DFT results

triclinic bismuth nickelate (P1̄, No. 2) | r²SCAN | largest atomic spin magnetic moment: 1.600 μ_B; vs experiment: ordered moment = 1.76 μB (for Ni, 5 K, neutron powder diffraction)
MoSiC2 (P-4m2) | LDA | wavenumber of the lowest-lying optical phonon at the Brillouin zone centre (negative if imaginary): 195.6 1/cm
trigonal AlGaB₂N₄ (P3m1, No. 156) | HSE06@PBE | theoretical minimum direct band gap: 1.752 eV
TiSSe, sheet | PET-OMat-S (machine-learned potential) (remark: without LO-TO splitting) | highest Γ-point phonon frequency: 361 1/cm